* Pd8Si2Se [C2/m]: DFT (r2SCAN) palladium 4d occupation number per atom 9.3, palladium 4d band centre (filled states only, Fermi level at zero) -3.12 eV, silicon 3p occupation number per atom 2.6, silicon 3p band centre (filled states only, Fermi level at zero) -4.76 eV, selenium 4p occupation number per atom 4.3, selenium 4p band centre (filled states only, Fermi level at zero) -5.00 eV
* ordered Rb0.5Li0.5LuO2 [Cmcm, #63]: DFT (r2SCAN) r2SCAN E_g w/o SOC 4.05 eV
* Ca2MgAg4Ga3 [P-4m2, #115]: DFT (r2SCAN) ε″ (interband, 3 eV) 5.7, ε″ (interband, 5 eV) 4.2
* Sm2OS2 [P2_1/c, #14]: DFT (r2SCAN) ⟨q_Bader⟩(Sm) 2.04 e, ⟨q_Bader⟩(O) -1.40 e, ⟨q_Bader⟩(S) -1.34 e
* PdSnSe3 [C2/m]: r2SCAN+rVV10 shifted to the HSE06 gap real part of the refractive index for E ∥ a at 589 nm 3.31, refractive index at 589 nm normal to the ab plane 3.92, refractive index n along [010] at λ = 589 nm 4.14
* ameghinite (NaB3O3(OH)4): DFT (r2SCAN) cell volume per atom 9 Å³ per atom; vs experiment: volume 9.30 Å³/atom (diffraction)
* TlGdSiS4 [P2_1, #4]: r2SCAN+rVV10 net magnetic moment μ 0.0 μ_B/atom
* RuPt2Sn4 [R-3m, #166]: DFT (r2SCAN) ε″ (interband, 3 eV) 16, ε″ (interband, 5 eV) 8.0
* TlCuHfSeS2 [Cmcm, #63]: hybrid DFT (HSE06) computed VBM–CBM gap 1.3 eV
* Tm5Os4Ge10 [P4/mbm, #127]: DFT (r2SCAN) germanium 4p occupation number per atom 2.8, germanium 4p band centre (filled states only, Fermi level at zero) -3.40 eV
* LiScNpS4 [Imma, #74]: DFT (r2SCAN) density of states effective mass for electrons 12 m_0, N_c at 300 K 1e+21 cm^-3, gap to the next-higher conduction band in the same spin channel 0.00 eV, hole effective mass m_h* 4.5 m_0, valence band DOS mass 3.9 m_0, effective valence band density of states (300 K) 1.9e+20 cm^-3
* Y2NiIn2Sn4 [Cmmm, #65]: DFT (r2SCAN) cell volume per atom 24 Å³ per atom
* MnFeSiO4 [Pnma, #62]: r2SCAN+U average QTAIM atomic volume of Mn 10.2 Å^3, average QTAIM atomic volume of Fe 10.2 Å^3, average QTAIM atomic volume of Si 2.9 Å^3, average QTAIM atomic volume of O 13.9 Å^3
* MnFeN2 [R3m, #160]: DFT (r2SCAN) elastic stiffness constant C11 242 GPa, elastic stiffness constant C12 119 GPa, elastic stiffness constant C13 111 GPa, elastic stiffness constant C33 255 GPa, elastic stiffness constant C44 49.3 GPa, elastic stiffness constant C14 -17.3 GPa
* Tl2Ge2Se5 [C2/c, #15]: r2SCAN+rVV10 thallium 6s occupation number per atom 1.9, Tl 6s-band center vs. VBM (occupied states) -4.15 eV, thallium 6p occupation number per atom 1.0, germanium 4s occupation number per atom 1.3, Ge 4s-band center vs. VBM (occupied states) -9.66 eV, germanium 4p occupation number per atom 2.3
* Mg2SbN [R-3m, #166]: DFT (r2SCAN) computed energy gap including spin-orbit interaction 0.00 eV
* K2Co(SeO4)2·2H2O [P-1]: r2SCAN+U unsigned quadrupole coupling constant (QCC) of Co 98.7 MHz, highest pure quadrupole resonance frequency of cobalt 20.1 MHz, V_zz(Se) -2.79 ×10²¹ V/m², EFG asymmetry (Se) 0.43
* Ac2MgCoO6 [Fm-3m, #225]: r2SCAN+U electron effective mass m* 32.00 m_0
* Gd2SnS5 [Pbam, #55]: DFT (r2SCAN) shear modulus 46.0 GPa, modulus of elasticity in tension 116 GPa, transverse contraction ratio 0.26, mass density 5.80 g/cm3, hydrostatic bulk modulus 80.8 GPa, elastic anisotropy index Aᵁ 0.12; vs experiment: density 5.907 g/cm³ (orthorhombic, from X-ray cell)
* Ba4InSn [C2/c, #15]: DFT (r2SCAN) plasma frequency 1.54 eV, root-mean-square Fermi velocity 3.67 ×10⁵ m/s, ρ_0 × λ 82.9 ×10⁻¹⁶ Ω m², ω_p,min 0.91 eV, maximum Drude plasma frequency 2.23 eV, ρλ along the most favorable axis 44.1 ×10⁻¹⁶ Ω m²
* Cu2Fe3Sb(PO4)6 [P1, #1]: r2SCAN+U Cu-site μ_spin magnitude (incl. SOC) 0.77 μ_B, Fe-site μ_spin magnitude (incl. SOC) 4.01 μ_B, total spin moment (SOC included) 5.00 μB per formula unit
* Gd3NbO7 [Pnma, #62]: hybrid DFT (HSE06) computed E_g^dir 4.39 eV
* HfNbSn [I4mm, #107]: DFT (r2SCAN) hafnium 5d occupation number per atom 3.0, hafnium 5d band centre (filled states only, Fermi level at zero) -1.97 eV, niobium 4d occupation number per atom 4.4, niobium 4d band centre (filled states only, Fermi level at zero) -1.70 eV, tin 5s occupation number per atom 1.2, tin 5s band centre (filled states only, Fermi level at zero) -8.19 eV
* ZnRhF7 [Imma, #74]: r2SCAN shifted to the HSE06 gap static index of refraction (electronic only) 1.80, electronic dielectric constant 3.25, n(589 nm) 2.00, optical birefringence (λ → ∞) 0.118, Δn(589 nm) 0.134, photon energy at which the direct absorption coefficient reaches 1 μm⁻¹ 2.23 eV
* CuRhIrS4 [Imma, #74]: hybrid DFT (HSE06) computed VBM–CBM gap 0.0 eV
* Rb2YBiSe4 [P2/m]: r2SCAN+rVV10 ⟨q_Bader⟩(Rb) 0.79 e, ⟨q_Bader⟩(Y) 1.98 e, ⟨q_Bader⟩(Bi) 1.20 e, ⟨q_Bader⟩(Se) -1.19 e
* La5Ni2Pd5 [C2/m]: DFT (r2SCAN) palladium 4d occupation number per atom 9.2, palladium 4d band centre (filled states only, Fermi level at zero) -3.34 eV
* C7H7IO [Pca2_1, #29]: r2SCAN+rVV10 shifted to the HSE06 gap static index of refraction (electronic only) 1.80, electronic dielectric constant 3.26, n(589 nm) 1.85, optical birefringence (λ → ∞) 0.318, Δn(589 nm) 0.356, Abbe number 23
* type-II clathrate elemental silicon [Fd-3m, #227]: DFT (r2SCAN) energy above the hull (EAH) 82 meV atom⁻¹, cohesive energy E_c 4.59 eV atom⁻¹, mass density 2.00 g/cm3; vs experiment: Si (diamond, Fd-3m): cohesive energy 4.66 eV per atom (0 K); Si (phase not stated): density 2.33 g/cm³ (77 K)
* CuMgO2 [I4_1/amd, #141]: r2SCAN+U average QTAIM atomic volume of Cu 9.3 Å^3, average QTAIM atomic volume of Mg 4.4 Å^3, average QTAIM atomic volume of O 12.2 Å^3
* C15 NdMg2: DFT (r2SCAN) ε″ (interband, 0.5 eV) 97, ε″ (interband, 0.75 eV) 52, ε″ (interband, 1 eV) 44, ε″ (interband, 1.25 eV) 31, ε″ (interband, 1.5 eV) 18, ε″ (interband, 2 eV) 11
* C14H14CdCl2N2O [P-1, #2]: r2SCAN + SOC valence-band spin splitting Δ_v 0.00 meV, k-linear spin-splitting coefficient of the valence band 0.00 eV Å, CB spin splitting 0.00 meV, conduction-band spin-splitting coefficient α 0.00 eV Å